Computed values

Task: estimate the HSE06@PBE result for the (11-20) surface of SrCaBr4 (R-3m) (5.2 Å film).
Answer: calculated band gap 5.00 eV

Q: What does WC give for Ge incorporated on the Al sublattice (Ge_Al) (site 2 of 3) in alumina (Al2O3) (R-3, No. 148) (6.25% Ge)?
A: The net spin moment of the cell is 0.999 μB and the largest spin moment on one atom is 0.336 μB.

Q: What does PBE+D3(BJ) give for 2H-tin disulfide?
A: The lattice constant a is 3.667 Å, the lattice constant c is 5.800 Å, the density is 4.494 g/cm³, the mean distance to the nearest neighbour is 2.582 Å and the mean spacing of the layers is 5.800 Å.
In the lab, SnS2 (P-3m1) shows a = 3.638 Å (2H) and a density of 4.5 g/cm³ (hexagonal).

Q: What does GGA-PBE give for a (111) film of iron (Fe) (about 8 Å thick, with Ni for the outermost Fe)?
A: The net magnetic moment is 2.24 μB/atom.

Q: What does optB88-vdW give for Ge4Bi3SbTe10 (Pm, No. 6) (remark: doubtful: it includes the strain energy of another functional's geometry)?
A: The energy of mixing from Ge2Sb2Te5 and Ge2Bi2Te5 in the Cm structure is 1.317 meV/atom.

Task: estimate the GGA-PBEsol result for a (110)-oriented surface of V2CrFe (P4/mmm, No. 123) (8.1 Å film) (remark: doubtful).
Answer: surface energy 3.21 J/m2

Q: What does PW91 give for a (11-20)-oriented surface of Fe2SeTe (P-6m2, No. 187) (7.8 Å film)?
A: The net magnetic moment is 0.98 μB/atom.

Q: What does GGA-PBE give for a (100)-oriented surface of BaCuCoAs2 (I-4m2, No. 119) (4.1 Å film)?
A: The work function is 4.27 eV.

Task: estimate the GGA-PBE result for the (010) surface of Cu3AlIn2O6 (C2/m) (4.7 Å film) (remark: doubtful: it includes the strain energy of another functional's geometry).
Answer: surface energy 1.07 J/m2

Q: What does PET-OMAD-S (machine-learned potential) give for SnMoO5 (Pmc21)?
A: The highest zone-centre vibration of the computed cell is 986.8 cm⁻¹.

Task: estimate the vdW-DF-C09 result for the (010) surface of HfSnO4 (Pnc2) (7.3 Å film) (remark: doubtful: it includes the strain energy of another functional's geometry).
Answer: surface energy 2.29 J/m2

Task: estimate the RPBE result for AuZn (P63/mmc, No. 194) (remark: doubtful: it includes the strain energy of another functional's geometry).
Answer: formation energy -0.13 eV/atom
As measured, AuZn (Pm-3m) has a formation enthalpy of -46.1 kJ/mol (298 K).

Q: What does GGA-PBEsol give for Ta3Mo2 (Fmmm, No. 69)?
A: The formation energy is -0.06 eV/atom.

Q: What does r²SCAN give for Pb2ZrNbO6 (Fm-3m, No. 225)?
A: The formation energy is -2.45 eV/atom.

Q: What does HSE give for a sheet of Sc3Sb3SeS2Te6 (remark: doubtful)?
A: The ionization energy is 4.32 eV.

Q: What does GGA-PBEsol give for Ga4AlAs5 (Cm, No. 8)?
A: The calculated widest gap near the Fermi level is 0.346 eV and the calculated gap between filled and empty levels is 0.346 eV.
When Al0.2Ga0.8As (alloy, F-43m) is measured, the band gap is 1.76 eV (film, low temperature, -400 mV bias, photocurrent onset).

Task: estimate the GGA-PBEsol result for the (001) surface of NaTl (Fd-3m) (11.2 Å film) (remark: doubtful).
Answer: density of states within about 0.2 eV of the Fermi level 0.442 states/eV per atom

Task: estimate the MACE-MPA-0 (machine-learned potential) result for Pb4Si4C5Ge3 (Pm, No. 6).
Answer: elastic Debye temperature 234.9 K

Q: What does GGA-PBE give for a (100)-oriented surface of ferroelectric orthorhombic zirconia (7.8 Å film) (remark: doubtful: it includes the strain energy of another functional's geometry)?
A: The surface energy is 1.07 J/m2.
Measurements on ZrO2 (monoclinic, P21/c) find a mean surface energy of 3.4 J/m² (surface enthalpy, anhydrous surface, averaged over facets, calorimetry on nanoparticles).

Task: estimate the GGA-PBEsol result for a (100)-oriented surface of BVS4 (I-4, No. 82) (12.6 Å film).
Answer: mean distance to the nearest neighbour 1.944 Å, distance between the film's outermost nuclei 12.23 Å and shortest distance between two atoms 1.802 Å

Task: estimate the GGA-PBEsol result for CdPbSSe (I-4m2, No. 119).
Answer: volume 24.2 Å³/atom

Task: estimate the GGA-PBEsol result for Nb incorporated on the Ti sublattice (Nb_Ti) in strontium titanate (SrTiO3) (Amm2, No. 38) (16.7% Nb).
Answer: lattice constant a 3.919 Å, lattice constant b 5.537 Å, lattice constant c 5.541 Å, mean distance from the doped site to its 6 nearest neighbours 1.969 Å and change in volume per atom 1.510 %

Task: estimate the optB88-vdW result for a (001)-oriented surface of orthorhombic Ag3Sn (10.5 Å film).
Answer: calculated band gap 0.00 eV
Experiment gives bulk Ag3Sn (Pmmn) a band gap of 0 eV (a metal, no gap).

Task: estimate the r2SCAN+rVV10 result for CuAu3Ag2Sn2 (Pn-3m).
Answer: density of states within about 0.4 eV of the Fermi level 0.236 states/eV per atom

Q: What does PET-OMat-S (machine-learned potential) give for In2Ga3AsSb4 (Cm, No. 8)?
A: The formation energy is -0.15 eV/atom.

Q: What does GGA-PBEsol give for a neutral Ga vacancy in chalcopyrite CuGaSe2 (I-42d) (32-atom cell)?
A: The mean outward shift of the defect site's first shell of neighbours is -0.163 Å and the largest shift of a host atom is 0.167 Å.

Q: What does r²SCAN give for a (110)-oriented surface of lithium aluminum hydride (LiAlH4) (P-43m, No. 215) (14.2 Å film) (remark: doubtful: it includes the strain energy of another functional's geometry)?
A: The surface energy is 0.24 J/m2.

Task: estimate the rev-vdW-DF2 result for a sheet of GeBi2Te4 (R3m, No. 160) (1 layer) (remark: doubtful).
Answer: electron affinity 4.42 eV

Task: estimate the AM05 result for AlInPAs (I212121, No. 24) (remark: doubtful: it includes the strain energy of another functional's geometry).
Answer: energy of mixing from In2PAs and Al2PAs in the P-4m2 structure 0.891 meV/atom

Task: estimate the LDA result for a (111) film of tin (Sn) (about 8 Å thick, with Sb for the outermost Sn).
Answer: density of states within about 0.2 eV of the Fermi level 0.661 states/eV per atom

Q: What does GGA-PBEsol give for Mn incorporated on the Fe sublattice (Mn_Fe) (12-fold site) in diiron arsenide (Fe2As) (P4/nmm, No. 129) (1 in 16)?
A: The lattice constant a is 3.564 Å, the lattice constant c is 5.813 Å, the mean distance from the doped site to its 12 nearest neighbours is 2.499 Å and the change in volume per atom is 0.160 %.

Q: What does GGA-PBEsol give for ScB2 (Cmmm)?
A: The volume is 9.8 Å³/atom.
In experiments on ScB2 (P6/mmm), the volume is 10.08 Å³/atom (diffraction).